Calculated properties

In2Zn2O5 (P-3m1); HSE06; calculated lowest direct band-gap energy E_dir 2.681 eV
TaVO₅ (tantalum vanadium oxide) (Pmc2₁), +4.5% equibiaxial strain in (001); LAK (remark: doubtful); harmonic mean of the directional hole effective masses 5.140 m₀
Ca₂CuAgMnO₂S₂ (I4̄m2); PET-OMat-S (machine-learned potential); atomic volume 16 Å^3/atom
C₉H₇P₃ (P1̄), -1% equibiaxial strain in (001); rVV10; atomic volume 13 Å^3/atom
WMo₃S₇Te (Pm); MS-B86bl (remark: doubtful: it includes the strain energy of another functional's geometry); enthalpy of formation -0.7 eV/atom
YCuGe (P-6m2); CHGNet 0.3.0 (machine-learned potential); atomic volume 19 Å^3/atom
intermetallic Ti₃Mo₅ (P4/mmm), -2.4% equibiaxial strain in (110); LDA; DOS within ~0.2 eV of E_F 1.039 states/eV per atom
C₆H₆AlIO₂ (P1̄); rVV10 (remark: doubtful); harmonic mean of the directional hole effective masses 2.412 m₀
Sr2ZnWO6 (Fm-3m); PBEsol; atomic volume 12 Å^3/atom [lab value: volume = 12.59 Å³/atom (diffraction)]
Na₂CoS₂ (sodium cobalt sulfide) (Ibam); PBEsol; atomic volume 19 Å^3/atom
intermetallic W₂CoAg (Pmm2), at 4 GPa; HSE06; calculated VBM–CBM gap 0.0 eV
In₃P₂As (P4̄m2), ordered P4̄m2 structure with 44% unlike-atom pairs; r²SCAN; enthalpy of formation -0.4 eV/atom
FrCu3S2 (P-3m1); vdW-DF2 (remark: doubtful: it relaxed to a cell whose proportions differ from the given one's by over 8%); wavenumber of the lowest-lying optical phonon at the Brillouin zone centre (negative if imaginary) 50.00 cm⁻¹
Al₂GaP₂As (I4mm), +1.5% equibiaxial strain in (110); PET-OMAD-S (machine-learned potential); atomic volume 17 Å^3/atom
HfZrSn2As2 (I-4m2); r²SCAN; atomic volume 22 Å^3/atom
SrCaAg₂O₄ (strontium calcium silver oxide) (C2/m); SevenNet-0+D3(BJ) (machine-learned potential); polycrystalline transverse sound velocity 2.390 km/s; θ_D from elastic constants 327.9 K
Pt9LiAg2 (P-3m1), +1.6% biaxial strain in the (0001) plane, other dimensions held; r²SCAN; DOS within ~0.4 eV of E_F 0.769 states/eV per atom; E_strain 10.88 meV per atom; mean in-plane stress (negative in compression) 6.987 GPa
manganese silicon telluride (Mn₃Si₂Te₆) (P3̄1c), at 3 GPa; PBEsol (remark: not the ground state); atomic volume 23 Å^3/atom
Tl₂MgBr₂Cl₂ (I4/mmm); PBEsol (remark: without LO-TO splitting); top zone-centre optical mode 314 cm⁻¹
VSn₂Se₆ (vanadium tin selenide) (P3̄1m); LDA (remark: not the ground state; doubtful); atomic volume 23 Å^3/atom
CaAlBr6 (Fm-3m); r²SCAN; enthalpy of formation -1.4 eV/atom
L10 VRh, +2% uniaxial deformation along [100]; LDA; DOS within ~0.2 eV of E_F 1.083 states/eV per atom; avg. Fermi velocity v_F 4.390 10⁵ m/s; E_strain 5.420 meV per atom; axial stress under uniaxial loading (tensile positive) 6.541 GPa
InSbS₃ (Cmc2₁); LAK (remark: doubtful: it includes the strain energy of another functional's geometry); enthalpy of formation -0.5 eV/atom
Pb₅Se₄Te (I4/mmm); HSE06; calculated lowest direct band-gap energy E_dir 0.660 eV